First-principles data

According to r²SCAN, La6Ir2CoAu (space group R3) has a density of states within about 0.4 eV of the Fermi level of 0.776 states/eV per atom.

According to SCAN+rVV10, a neutral Li interstitial in Mg2RuFeO6 (space group R3) (40-atom cell) has a theoretical widest gap near the Fermi level of 0.285 eV and a theoretical gap between filled and empty levels of 0.017 eV.

According to HSE12s, PtCo3Al4 (space group Im-3m) has a magnetic moment of 0.46 μB per atom.

At the GGA-PBEsol level, the point defect Mg_Ag in CsAgTeS3 (space group P21/c) (1/4 substitution) (remark: doubtful) shows a net spin moment of the cell of 1 μB.

At the HSE level, the neutral point defect Ga_Sb (site 5 of 6) in InGa4AlSb6 (space group Pm) (24-site supercell, all Δμ = 0 relative to the elemental phases) (remark: doubtful: it includes the strain energy of another functional's geometry) shows a formation energy of 1.68 eV.

At the HSE06+D3(BJ) level, a freestanding sheet of HfSeTe (space group P21/m) (layer count 2) (remark: doubtful: this k-mesh is coarse for a metal) shows an ionization energy of 5.20 eV.

At the HSE level, the (001) surface plane of SmScSi (space group I4/mmm) (slab thickness = 7.8 Å) shows a theoretical band gap of 0.00 eV.

At the HISS level, the point defect Pt_Au (site 2 of 4) in Au4AgCu2Sn5 (space group P3m1) (1/12 substitution) shows a density of states within about 0.4 eV of the Fermi level of 0.296 states/eV per atom.

According to MS-PBEl, the (110) surface plane of MgNbPt2 (space group P4/mmm) (slab thickness = 8.1 Å) (remark: doubtful: it includes the strain energy of another functional's geometry) has a surface energy of 2.10 J/m².

According to HSE, the (10-10) surface plane of CsKNa2Te2 (space group P-3m1) (slab thickness = 13.9 Å) has a theoretical smallest direct gap of 1.980 eV.

According to HSEsol, the (11-20) surface plane of Co3PtNi2 (space group P3m1) (slab thickness = 6.4 Å) (remark: doubtful: the run may have ended in a false, metastable or unconverged electronic or spin state) has a density of states within about 0.2 eV of the Fermi level of 0.169 states/eV per atom and a spin polarisation near the Fermi level of 34.26 %.

According to PET-OMat-S (machine-learned potential), CaRu2As2 (space group I4/mmm) has a formation energy of -0.62 eV per atom.

At the GGA-PBEsol level, Y2Sc2CdIn11 (space group I4mm) (middle pair) (remark: doubtful: the reference from which the result counts may be unsound) shows an interaction energy of the pair (negative for attraction) of -0.146 eV.

At the r²SCAN+D3(BJ) level, LaTaN2O (space group Pmc21) shows a hole mass (harmonic mean over directions) of 1.390 m_e.

According to r²SCAN, open-framework Si (Si24) has a lattice constant a of 3.829 Å, a lattice constant b of 10.71 Å and a lattice constant c of 12.68 Å. Experiment gives it a = 3.818, b = 10.692, c = 12.637 Å (powder X-ray diffraction, on the paper's own axes).

According to MS-PBEl, the (100) surface of Ba3Sr2Pd (space group Immm) (8.7 Å film) (remark: doubtful: it includes the strain energy of another functional's geometry) has a surface energy of 0.39 J/m².